crystal  space group  case  method  remark  result  experiment
PtN2  Pa-3  Ni substituting for Pt, 1 in 16  r²SCAN0  -  calculated largest gap near EF 1.917 eV; calculated E_LUMO − E_HOMO 1.917 eV  -
B4PAsSb2  R3m  neutral Sb vacancy (site 2 of 2), 32-atom host supercell  HSE  -  calculated largest gap near EF 0.339 eV; calculated E_LUMO − E_HOMO 0.339 eV; total magnetization of the cell 1 μB; maximum atom-resolved spin moment 0.308 μB  -
Ga3As2Sb  P31m  -  HSE  -  calculated largest gap near EF 0.409 eV; calculated E_LUMO − E_HOMO 0.409 eV  -
K2NiF4-type NiRb2F4  -  neutral Ni vacancy, 28-atom host supercell  r²SCAN  -  calculated largest gap near EF 1.399 eV  -
SnGe2Te3  P3m1  Sb substituting for Te (site 3 of 3), 8.33% Sb  rVV10  -  calculated largest gap near EF 0.379 eV; calculated E_LUMO − E_HOMO 0.000 eV  -
Zn4B6O13  I-43m  Zn-site Cu, 1-in-8 replacement  HSE  -  calculated largest gap near EF 2.687 eV; calculated E_LUMO − E_HOMO 2.421 eV; total magnetization of the cell 1 μB; maximum atom-resolved spin moment 0.799 μB  undoped Zn4B6O13 (I-43m): band gap = 5.71 eV (UV cutoff edge in transmission)
Mg2SiGeO6  P1  neutral Mg vacancy (6-fold site), 30-atom host supercell  HSE06@PBE  -  calculated largest gap near EF 2.481 eV; calculated E_LUMO − E_HOMO 2.481 eV  -
Sn2ZnCd3O8  Pm  neutral Sn vacancy (site 1 of 2), 28-atom host supercell  HISS  doubtful  calculated largest gap near EF 1.180 eV  -
1T-PtS2  -  -  sX-LDA  -  calculated largest gap near EF 0.700 eV; calculated E_LUMO − E_HOMO 0.700 eV  band gap = 0.95 eV
ordered AlAs0.75Sb0.25  Cm  Al-site Ga (site 3 of 6), 1-in-24 replacement  SCAN0  -  calculated largest gap near EF 2.423 eV; calculated E_LUMO − E_HOMO 2.423 eV  -
rhombohedral Al4C3  -  Al-site W (4-fold site), 1-in-28 replacement  HSE  -  calculated largest gap near EF 1.143 eV; calculated E_LUMO − E_HOMO 0.000 eV; total magnetization of the cell 1 μB; maximum atom-resolved spin moment 0.862 μB  undoped Al4C3 (R-3m): band gap = 3.0 eV (approximate value)
ordered MoS1.5Te0.5  P-3m1  neutral Te-on-S antisite (site 2 of 3), 36-atom host supercell  HSE06+D3(BJ)  -  calculated largest gap near EF 0.578 eV; calculated E_LUMO − E_HOMO 0.578 eV  -
RhBiS  P213  Te substituting for Bi, 1 in 8  HSE  -  calculated largest gap near EF 0.856 eV; calculated E_LUMO − E_HOMO 0.000 eV  -
IrPS3Se  P-1  -  DFT-LDA  -  calculated largest gap near EF 1.180 eV; calculated E_LUMO − E_HOMO 1.180 eV  -
SnSi11  P31m  -  HSE  -  calculated largest gap near EF 0.890 eV; calculated E_LUMO − E_HOMO 0.890 eV  -
ordered Hf0.75Ti0.25Se2  R-3m  neutral native Se interstitial, 24-atom host supercell  r²SCAN+D3(BJ)  doubtful: the cell, or its vacuum, may be too small for this result  calculated largest gap near EF 0.212 eV; calculated E_LUMO − E_HOMO 0.212 eV  -
fergusonite NbYO4  -  Nb-site Se, 1-in-4 replacement  HSE  -  calculated largest gap near EF 2.124 eV; calculated E_LUMO − E_HOMO 2.124 eV; total magnetization of the cell 1 μB; maximum atom-resolved spin moment 0.271 μB  undoped NbYO4 (C2/c): optical gap = 4.3 eV (luminescence excitation spectrum)
wolframite WNiO4  -  -  HSE  not the ground state  calculated largest gap near EF 3.640 eV; calculated E_LUMO − E_HOMO 3.640 eV; maximum atom-resolved spin moment 1.757 μB  optical gap = 3.0 eV (from a Tauc plot that assumes an indirect gap, at room temperature, by optical absorption, on a platelet of compacted powder), ordered moment = 2.25 μB (for Ni, by neutron diffraction, on a single crystal)
Bi4Sb2Se3Te6  P3m1  neutral Bi vacancy (site 1 of 4), 45-atom host supercell  rVV10  doubtful: the moment doesn't fit the electron count, so bands are partly filled on this k-mesh  calculated largest gap near EF 0.329 eV; calculated E_LUMO − E_HOMO 0.000 eV  -
BiInPt2Hf2  I-42d  neutral Hf vacancy, 24-atom host supercell  HSE  -  calculated largest gap near EF 0.786 eV; calculated E_LUMO − E_HOMO 0.000 eV  -
hexagonal CdS  -  -  HSE  -  calculated largest gap near EF 2.182 eV; calculated E_LUMO − E_HOMO 2.182 eV  band gap = 2.4 eV (greenockite)
GaB4As5  Cm  Zn substituting for Ga, 1 in 5  r²SCAN  doubtful: the moment doesn't fit the electron count, so bands are partly filled on this k-mesh  calculated largest gap near EF 0.248 eV; calculated E_LUMO − E_HOMO 0.000 eV  -
SnMg6O8  Fm-3m  -  r²SCAN+rVV10  -  calculated largest gap near EF 4.657 eV; calculated E_LUMO − E_HOMO 4.657 eV  -
FeZnPO5  P-1  P-site Sb, 1-in-4 replacement  HISS  doubtful  calculated largest gap near EF 4.508 eV  -
Cd7S2Se3Te2  Cm  Te-site As (site 2 of 2), 1-in-6 replacement  HSE  doubtful: a missing or small moment may come from starting with too little spin, or none  calculated largest gap near EF 0.636 eV; calculated E_LUMO − E_HOMO 0.000 eV; total magnetization of the cell 0.000 μB; maximum atom-resolved spin moment 0.000 μB  -
zinc-blende GaN  F-43m  Pt substituting for Ga, 1 in 27  HSE  -  calculated largest gap near EF 1.567 eV; calculated E_LUMO − E_HOMO 1.567 eV; total magnetization of the cell 3 μB; maximum atom-resolved spin moment 1.434 μB  undoped GaN (zincblende, F-43m): band gap = 3.3 eV (0 K, direct)
YSc3In2N6  P2/m  -  HSE  -  calculated largest gap near EF 1.925 eV; calculated E_LUMO − E_HOMO 1.925 eV  -
MgO8Cl2  P21/c  neutral O vacancy (site 1 of 4), 44-atom host supercell  DSH  -  calculated largest gap near EF 10.03 eV; calculated E_LUMO − E_HOMO 10.03 eV  -
RuYKH6  F-43m  K-site Ba, 1-in-8 replacement  DFT-LDA  -  calculated largest gap near EF 2.076 eV; calculated E_LUMO − E_HOMO 0.000 eV  -
ordered In0.125Ga0.875P  Amm2  P-site Se (site 3 of 4), 1-in-16 replacement  HSE  -  calculated largest gap near EF 1.781 eV; calculated E_LUMO − E_HOMO 0.000 eV  -
ordered In0.75Al0.25As  R3m  -  HISS  -  calculated largest gap near EF 1.242 eV; calculated E_LUMO − E_HOMO 1.242 eV  -
TaY3O7  P-1  O-site S (site 4 of 7), 1-in-28 replacement  HSE  -  calculated largest gap near EF 4.483 eV; calculated E_LUMO − E_HOMO 4.483 eV  -